Benchmark for C14H10N2 (P21/c)

### Volume
| source | value | notes |
|---|---|---|
| HSE06+D3(BJ) | 9.148 Å³/atom | calculated |
| r2SCAN+rVV10 | 8.88 Å³/atom | calculated |
| r2SCAN+D3(BJ) | 8.955 Å³/atom | calculated |
| rVV10 | 9.019 Å³/atom | calculated |
| r2SCAN+D4 | 9.024 Å³/atom | calculated |
| SCAN+rVV10 | 8.744 Å³/atom | calculated |
| r2SCAN+D3(BJ)-ATM | 9.084 Å³/atom | calculated |
| PBEsol+D3 | 8.489 Å³/atom | calculated |
| measured | 9.51 Å³/atom | 296 K, diffraction |